Calculated properties

Q: What does r2SCAN give for CuInSeS in Pmm2 ((1,1) superlattice)?
A: The incompressibility is 68 GPa.

Task: estimate the HSE06 result for TiRhCu4 in F-43m.
Answer: incompressibility 167 GPa

Q: What does SevenNet-0 (machine-learned potential) give for TaAgCu2 in I4/mmm?
A: The incompressibility is 171 GPa.

Task: estimate the PBEsol result for NiAl2 in Fm-3m.
Answer: incompressibility 120 GPa

Q: What does PBEsol give for rock-salt ZrN in Fm-3m?
A: The incompressibility is 270 GPa.
In the lab, it shows a bulk modulus of 216 GPa (single crystal, from measured single-crystal elastic constants).

Q: What does PET-OMAD-S (machine-learned potential) give for KNaCu2Se2 in P-3m1?
A: The incompressibility is 41 GPa.

Task: estimate the rev-vdW-DF2 result for LiTlCl4 in C2/m.
Answer: incompressibility 18 GPa

Q: What does PET-OMAD-S (machine-learned potential) give for ordered Ta2.5Nb2.5Ru in P2/m ((1,1) superlattice)?
A: The incompressibility is 188 GPa.

Q: What does MACE-MPA-0 (machine-learned potential) give for La2FeRuGe2 in P-4m2 ((1,1) superlattice)?
A: The incompressibility is 53 GPa.

Task: estimate the PET-OMat-S (machine-learned potential) result for CuAgIn2Te4 in Pm ((1,1) superlattice).
Answer: incompressibility 38 GPa

Q: What does SevenNet-l3i5 (machine-learned potential) give for YLuLa6O2 in P4/mmm (1 + 1 superlattice)?
A: The incompressibility is 54 GPa.

Task: estimate the rigid-ion Morse (force field) result for Ca2ZrSiO6 in P4/mmm ((1,1) superlattice).
Answer: incompressibility 196 GPa

Q: What does PET-OMat-S (machine-learned potential) give for CoCuPtAl2 in Pmn21 (2 + 2 superlattice)?
A: The incompressibility is 147 GPa.

Q: What does PBEsol give for TlAgS in P4/nmm?
A: The incompressibility is 37 GPa.

Task: estimate the PET-MAD-S 1.6 (machine-learned potential) result for TaNbPd2 in Pmma (1 + 1 superlattice).
Answer: incompressibility 186 GPa

Q: What does PBEsol give for Sn2Sb2O4ICl in Amm2 (remark: doubtful: it relaxed to a cell whose proportions differ from the given one's by over 8%)?
A: The incompressibility is 44 GPa.